First-principles data

zinc-blende CdTe in F-43m, +1.6% uniaxial strain along [001], other dimensions held | PW91 (remark: without LO-TO splitting) | top zone-centre optical mode: 142 cm-1; vs experiment: unstrained CdTe (F-43m): highest zone-centre phonon = 141 cm⁻¹ (Raman scattering)
SrCuOS in Pm | MACE-MPA-0 (machine-learned potential) (remark: without LO-TO splitting) | top zone-centre optical mode: 438 cm-1
TeSe in P3_221, (0001)-plane biaxial strain: -0.8% | DFT-LDA (remark: without LO-TO splitting) | top zone-centre optical mode: 181 cm-1
Ni-Cu-Al compound Ni2Cu3Al5 in P4/mmm | GGA-PBE (remark: without LO-TO splitting) | top zone-centre optical mode: 355 cm-1
InGaN2 (indium gallium nitride) in R3m | GGA-PBE (remark: without LO-TO splitting) | top zone-centre optical mode: 615 cm-1
SrTiO3 (strontium titanium oxide) in P4mm | GGA-PBE (remark: without LO-TO splitting) | top zone-centre optical mode: 549 cm-1; vs experiment: SrTiO3 (cubic perovskite, Pm-3m): highest zone-centre phonon = 546 cm⁻¹ (earlier experimental reports)
NaCuNb2O6 (sodium copper niobium oxide) in R3 | MACE-MPA-0 (machine-learned potential) (remark: without LO-TO splitting) | top zone-centre optical mode: 818 cm-1
PbCdI4 (lead cadmium iodide) in P3m1, +3.6% (0001) biaxial strain, out-of-plane dimension fixed | PBE+D3(BJ) (remark: without LO-TO splitting) | top zone-centre optical mode: 125 cm-1
YSc2P3 (yttrium scandium phosphide) in P4/mmm | PET-MAD-S 1.6 (machine-learned potential) (remark: without LO-TO splitting) | top zone-centre optical mode: 349 cm-1
PbTiO3 (lead titanium oxide) in Pm-3m, at 8 gigapascals | r2SCAN meta-GGA (remark: without LO-TO splitting) | top zone-centre optical mode: 538 cm-1; vs experiment: PbTiO3 (tetragonal perovskite, P4mm) at ambient pressure: highest zone-centre phonon = 626.8 cm⁻¹ (ceramic, 300 K, unpolarised Raman)
MnCrTi2O6 in R3 | MACE-MPA-0 (machine-learned potential) (remark: without LO-TO splitting) | top zone-centre optical mode: 709 cm-1
TaNb3C4 in Pmm2 | MACE-MPA-0 (machine-learned potential) (remark: without LO-TO splitting) | top zone-centre optical mode: 552 cm-1
Sn3PbO4 (tin lead oxide), 2D slab, uniaxial strain of +1.6% in the sheet plane, transverse to the shortest primitive vector, no Poisson relaxation | PET-MAD-S 1.6 (machine-learned potential) (remark: without LO-TO splitting) | top zone-centre optical mode: 534 cm-1
Ag-Ni-Al compound AgNiAl3 in P3m1 | GGA-PBE (remark: without LO-TO splitting) | top zone-centre optical mode: 357 cm-1
WSe2 (tungsten selenide), 2D slab, isotropic in-plane strain of +2% | GGA-PBE (remark: without LO-TO splitting) | top zone-centre optical mode: 292 cm-1
SbTaO4 in Cmmm | SevenNet-l3i5 (machine-learned potential) (remark: without LO-TO splitting) | top zone-centre optical mode: 704 cm-1
ScBi2TiO6 in R3 | PET-OMat-S (machine-learned potential) (remark: without LO-TO splitting) | top zone-centre optical mode: 623 cm-1
KAsO2 in Pbcm, (100)-plane biaxial strain: -2% | GGA-PBEsol (remark: without LO-TO splitting) | top zone-centre optical mode: 826 cm-1
BeCd2HgSe4 in Pm | GGA-PBE (remark: without LO-TO splitting) | top zone-centre optical mode: 461 cm-1
SnPbO2 (tin lead oxide) in P4mm, (001)-plane biaxial strain: -1.5% | r2SCAN+rVV10 (remark: without LO-TO splitting) | top zone-centre optical mode: 484 cm-1
Pb2SnTiO6 (lead tin titanium oxide) in R3m, +2% (0001) biaxial strain, out-of-plane dimension fixed | GGA-PBE (remark: without LO-TO splitting) | top zone-centre optical mode: 695 cm-1
Y2O3 (yttrium oxide) in P6/mmm | GGA-PBEsol (remark: without LO-TO splitting) | top zone-centre optical mode: 645 cm-1; vs experiment: Y2O3 (Ia-3): highest zone-centre phonon = 592 cm⁻¹ (powder, Raman)
Zn3Se2 (zinc selenide) in P4mm | PET-OMat-S (machine-learned potential) (remark: without LO-TO splitting) | top zone-centre optical mode: 241 cm-1
Sc3InGa2N6 in P3m1, -3.6% biaxial strain in the (0001) plane, other dimensions held | GGA-PBEsol (remark: without LO-TO splitting) | top zone-centre optical mode: 719 cm-1